Simulation summary

TiPd2O6 [P-31m]
functional: r²SCAN
formation enthalpy: -1.3 eV/atom

Sc8Zr2ZnIn [I4/mmm]
functional: MACE-MPA-0 (machine-learned potential)
formation enthalpy: -0.1 eV/atom

YTeH [P63/mmc]
functional: DFT-LDA
formation enthalpy: -1.3 eV/atom

HfSiO4 [P4/nbm]
functional: optB86b-vdW
formation enthalpy: -3.3 eV/atom
lab value: HfSiO4 (I41/amd): formation enthalpy -2050 kJ/mol (powder, 298 K, drop solution calorimetry)

rhombohedral LaFeO3 [R-3c]
functional: r²SCAN
formation enthalpy: -2.7 eV/atom
lab value: LaFeO3 (Pnma): formation enthalpy -1374 kJ/mol (298 K)

KFePb2O6 [R3]
functional: GGA-PBEsol
remark: not the ground state
formation enthalpy: -1.1 eV/atom

TiSiO4 [Cmmm]
functional: GGA-PBEsol
formation enthalpy: -2.9 eV/atom

Au4CuSi [P4/mmm]
functional: PET-OMat-S (machine-learned potential)
formation enthalpy: 0.0 eV/atom